We ran PBE on PbSb2O6-type SrSb2O6 (P-31m) (-3.6% biaxial strain in the (0001) plane, other dimensions held) and found that its ε_s is 8.6. When PbTiO3 (P4mm) is measured, the static permittivity is 200 (tetragonal perovskite, 298 K). We ran PBEsol on tetragonal perovskite PbTiO3 (remark: doubtful) and found that its ε_s is 77.6. As measured, unstrained CuAlS2 (I-42d) has a static permittivity of 7.78 (average over crystal directions). When copper aluminum sulfide (CuAlS2) (P63/mmc, #194) (in the CuGaS2 lattice) is calculated with PBEsol, the ε_s is 10.1. Experimentally, unstrained SiC (phase not stated) has a static permittivity of 10.2 (at low temperatures). When 10H-SiC (P3m1, #156) (+3.6% biaxial (0001) strain at constant perpendicular cell length) is calculated with PBEsol, the ε_s is 11.0. In the lab, unstrained KMgF3 (Pm-3m) shows a static permittivity of 5.39 (single crystal, infrared reflectivity at room temperature). We ran PBEsol on perovskite KMgF3 (+1.5% [110] uniaxial strain) and found that its ε_s is 6.9. When ordered Mg0.5Zn0.5O (R3m, #160) is calculated with r²SCAN, the ε_s is 7.1. We ran PBEsol on ordered Hf0.25Zr0.75O2 (P-4m2, #115) and found that its ε_s is 54.7. Experimentally, SrSnO3 (perovskite, Pnma) has a static permittivity of 18 (ceramic, 293 K, at 1 MHz). We ran PBEsol on SrSnO3 (R-3) and found that its ε_s is 10.9. We ran PBEsol on cesium mercury telluride (Cs2HgTe) (Fm-3m, #225) and found that its ε_s is 14.4. We ran PBE on SnGe2SiO8 (Pmmm) (+1.5% biaxial strain in the (001) plane, other dimensions held) (remark: doubtful) and found that its ε_s is 23.4. We ran PBE on gallium aluminum phosphide (Ga5AlP6) (P3m1, #156) (-1% (0001) biaxial strain) and found that its ε_s is 12.0. We ran PBE+D3(BJ) on Mo2Se3Te (P3m1) (-1.5% biaxial strain in the (0001) plane) (remark: doubtful) and found that its ε_s is 16.5. We ran PBEsol on InAl3P2As2 (Pmm2) (+1.5% biaxial strain in the (010) plane) (remark: doubtful) and found that its ε_s is 12.3. We ran r²SCAN on Y2ScInN4 (Cm) and found that its ε_s is 55.2. When Mg1 S1 Se2 Zn2 (P3m1, #156) (in the CdZn2SSe2 lattice) is calculated with PBEsol, the ε_s is 9.3. We ran PBEsol on As1 B3 Sb2 (Imm2, #44) (+1.5% (001) biaxial strain) (remark: doubtful) and found that its ε_s is 11.7. We ran PBE+D3(BJ) on Ca1 Cl2 H2 Rb2 (P4/mmm, #123) and found that its ε_s is 6.3. We ran PBEsol on O8 Sc1 Si2 Ta1 (I-4m2, #119) (-0.75% (110) biaxial strain) and found that its ε_s is 13.2. When KI (Fm-3m) is measured, the static permittivity is 5 (298 K, at 94 GHz). When B1 KI is calculated with PBEsol+D3(BJ), the ε_s is 4.9. As measured, unstrained WSe2 (P63/mmc) has a static permittivity of 16 (in the basal plane). We ran PBE+D3(BJ) on 2H-WSe2 (+3% biaxial (0001) strain at constant perpendicular cell length) (remark: doubtful) and found that its ε_s is 13.4. We ran PBEsol on ordered Ga0.5In0.5N (R-3m, #166) (remark: doubtful) and found that its ε_s is 49.4. When unstrained AlSb (zincblende, F-43m) is measured, the static permittivity is 11. We ran PBEsol on wurtzite AlSb (P63mc, #186) (sheared by +4.5% between the [1-100] and [0001] axes) (remark: doubtful) and found that its ε_s is 13.1. We ran PBEsol on SnGe2Si3N8 (Pm) and found that its ε_s is 10.5. We ran PBEsol on zincblende Si0.5Ge0.5 (-1.6% (001) biaxial strain) and found that its ε_s is 14.8. In experiments on AlN (hexagonal, P63mc), the static permittivity is 9.1. We ran PBEsol on layered hexagonal AlN (P63/mmc, #194) (remark: doubtful) and found that its ε_s is 19.2. We ran PBE on In2ScAlN4 (P3m1) (remark: doubtful) and found that its ε_s is 13.1. Experimentally, K2O (Fm-3m) has a static permittivity of 16 (at 450 MHz). We ran PBEsol on antifluorite K2O and found that its ε_s is 8.7. When ScN (Fm-3m) is measured, the static permittivity is 29.5 (film, spectroscopic ellipsometry). When h-ScN (P63/mmc) is calculated with PBE (remark: doubtful), the ε_s is 33.4. We ran PBE on O8 Si3 Ti1 (Immm, #71) and found that its ε_s is 31.3. When Mg3PCl3 (Pm-3m) is calculated with PBEsol, the ε_s is 14.3. When hafnium tin oxide (HfSnO4) (Cmmm, #65) (+2% [100] uniaxial strain) is calculated with PBE, the ε_s is 18.7. We ran PBE+D3(BJ) on Sn2S3Se (P3m1) (remark: doubtful) and found that its ε_s is 16.5.